Formula, Symmetry, Case, Theory, Remark, Highest Γ-point phonon frequency [cm^-1], measured
GeC, "P63/mmc, No. 194", -, r2SCAN+D3(BJ), without LO-TO splitting, 869, -
ZrSiO4, Cmmm, at 6 GPa, rigid-ion Morse (force field), without LO-TO splitting, 1010, "ZrSiO4 (zircon, tetragonal, I41/amd) at ambient pressure: highest zone-centre phonon = 1008 cm⁻¹ (Raman spectroscopy)"
Heusler YAu2In, Fm-3m, -, PET-OMAD-S (machine-learned potential), without LO-TO splitting, 152, -
SnGe2O6, C2/c, +1% biaxial strain in the (001) plane, DFT-PBEsol, without LO-TO splitting, 942, -
Na2AgI3, "P-3m1, No. 164", -, DFT-PBEsol, without LO-TO splitting, 179, -
SiGe, Ama2, -0.8% uniaxial strain along [100], Tersoff (force field), without LO-TO splitting, 503, "Si0.5Ge0.5 (diamond-type random alloy, Fd-3m): highest zone-centre phonon = 490 cm⁻¹ (film, 300 K, Raman scattering)"
Sb2S3, "Pnma, No. 62", [010] axis strained uniaxially by -0.75%, CHGNet 0.3.0+D3(BJ) (machine-learned potential), without LO-TO splitting, 240, -
SnGeS2, P4/mmm, -, DFT-PBE, without LO-TO splitting, 153, -
half-Heusler ZrCoBi, -, [001] axis strained uniaxially by -0.5%, MACE-MPA-0 (machine-learned potential), without LO-TO splitting, 224, -
AgAlO2, R-3m, -, MACE-MPA-0 (machine-learned potential), without LO-TO splitting, 592, "highest zone-centre phonon = 711 cm⁻¹ (3-layer polytype, powder, Raman)"
Ga3AlAs3Sb, "P3m1, No. 156", -, DFT-PBEsol, without LO-TO splitting, 363, -
wurtzite InAs, "P63mc, No. 186", +3% (0001) biaxial strain, LAK, without LO-TO splitting, 195, "InAs (P63mc): highest zone-centre phonon = 217.2 cm⁻¹ (nanostructure, 78 K, Raman scattering)"